Simulation summary

Formula	Symmetry	System	Functional	Remark	Result	measured
Hf2VIn	P4/mmm	-	N12	-	incompressibility 121 GPa	-
CoCu₂Ni₃	P3m1, No. 156	-	EAM (force field)	-	mean atomic volume 11.2 Å^3/atom	-
Cs₂CuF₆Rh	Fm3̄m, No. 225	-	LAK	doubtful	hole effective mass (harmonic mean over directions) 1.205 m0	-
NbFeAs	P-62m	-	MS1	not the ground state; doubtful: it relaxed to a cell whose proportions differ from the given one's by over 8%	total magnetic moment per atom 0.68 μB/atom	-
NbO₈ScTaY	P2, No. 3	+3% uniaxial strain along [100]	DFT-r2SCAN	-	mean atomic volume 12.2 Å^3/atom	-
Pt₂Se₃TaTe₃	P3m1, No. 156	-	r2SCAN+D3(BJ)	-	density ρ 9.072 g cm⁻³; average nearest-neighbor distance ⟨dNN⟩ 2.616 angstrom; lattice parameter along the a axis 3.792 angstrom; cell length c 17.50 angstrom; average distance from the Ta site to its 6 nearest neighbors 2.729 angstrom	-
MgMoN2	P63/mmc	-	r2SCANh	-	calculated min. direct gap 2.342 eV	-
BaO₆Pb₂Ti	P4mm, No. 99	-	DFT-r2SCAN	-	lattice parameter along the a axis 4.002 angstrom; cell length c 9.190 angstrom; density ρ 7.847 g cm⁻³; average nearest-neighbor distance ⟨dNN⟩ 2.124 angstrom	-
La4Cu4O4SSe3	P4mm	+1.6% uniaxial strain along [110]	DFT-r2SCAN	-	average transverse strain -0.475 %	-
V2Al	I4/mcm	-	AM05	-	total magnetic moment per atom 0.00 μB/atom	-
Al₄CoNi₂Ru	Amm2, No. 38	-	PET-OMat-S (machine-learned potential)	-	mean atomic volume 12.3 Å^3/atom	-
Co₂Ni₃	C2/c, No. 15	-	DFT-PBEsol	-	lowest zone-center optical phonon frequency (negative if imaginary) 150.3 1/cm	-
tristrontium tungstate	C2/m, No. 12	-1% biaxial strain in the (010) plane	DFT-HSE06	-	maximum first-shell W–neighbour separation r_max 1.924 angstrom; out-of-plane strain ε⊥ for the (010) orientation 0.824 %	-
WSe2	P-6m2	at 2 GPa	HSE06+D3	-	calculated band gap 1.76 eV	WSe2 (P-6m2): optical gap = 1.74 eV (film, 1 layer, 12 K, micro-photoluminescence)
vanadium disulfide	P6₃/mmc, No. 194	-	rev-vdW-DF2	-	electronic DOS in a window of about ±0.4 eV centered on the Fermi energy 0.680 states/eV per atom	-
Hf4Se3Te5	-	sheet, +1.5% biaxial strain in its plane	DFT-r2SCAN	-	average nearest-neighbor distance ⟨dNN⟩ 2.768 angstrom; height difference Δz between the highest and lowest atoms 3.582 angstrom; shortest Se nearest-neighbour distance 2.671 angstrom; maximum first-shell Se–neighbour separation r_max 2.688 angstrom	-